rev-vdW-DF2 gives CuHg(SeO3)2 [P21/c] a spin moment of Cu of 0.58 μB.
SCAN gives MnGeO3 (manganese metagermanate) [Pbca] a formation energy of -1.84 eV per atom.
r2SCAN+D4 predicts that NbN [Fm-3m] has a formation energy of -1.19 eV per atom. As measured, NbN (phase not stated) has a formation enthalpy of -236.4 kJ/mol (298.15 K).
DFT (r2SCAN) gives TbPO4 [I41/amd] an electronic permittivity of 3.14.
DFT (r2SCAN) predicts that B20 rhenium monosilicide has a volume of 13.6 Å³ per atom. As measured, it has a volume of 13.61 Å³/atom (diffraction).
DFT (PBEsol) gives AgGaTe2 [I-42d] (remark: without LO-TO splitting) a highest zone-center phonon frequency of 200 cm⁻¹.
vdW-DF-cx predicts that Ba5In4Te4S7 [Imm2] has a computed band gap of 1.20 eV. Experiment gives Ba5In4Te4S7 (Imm2) a band gap of 2.13 eV (optical absorption edge).
vdW-DF-cx predicts that AgSbO3 [Fd-3m] has a lattice constant a of 10.320 Å. When it is measured, a = 10.244 Å (298 K, diffraction).
HSE06+D3 predicts that EuZn2P2 [P-3m1] has a Debye temperature of 367 K.
BLYP gives Al2Mo3O12 [P21/c] a formation energy of -2.52 eV per atom.
revPBE+D3 gives filled skutterudite LaFe4Sb12 a spin moment of Fe of 0.28 μB.
HSE06+D3 gives layered perovskite distrontium ruthenate [I4/mmm] a formation energy of -2.29 eV per atom.
r2SCAN+D3 predicts that gadolinium orthoferrite perovskite (remark: the highest of several in any direction; with HSE06's ε∞) has a LO phonon at Γ of 673 cm⁻¹.
hybrid DFT (HSE06) gives Rb2CO3 (rubidium carbonate) [P21/c] a formation energy of -1.79 eV per atom. When it is measured, the formation enthalpy is -1136 kJ/mol, or -1.9623 eV/atom (298 K).
r2SCANh predicts that rock-salt LaP [Fm-3m] has a computed least direct gap of 0.71 eV.
DFT (r2SCAN) predicts that beta-HfB2O5 has a lattice constant a of 4.384 Å, a lattice constant b of 6.906 Å, a lattice constant c of 8.970 Å and a cell angle β of 90.72 degrees. As measured, HfB2O5 (P21/c) has a = 4.384, b = 6.905, c = 8.973 Å (X-ray diffraction, on the paper's own axes).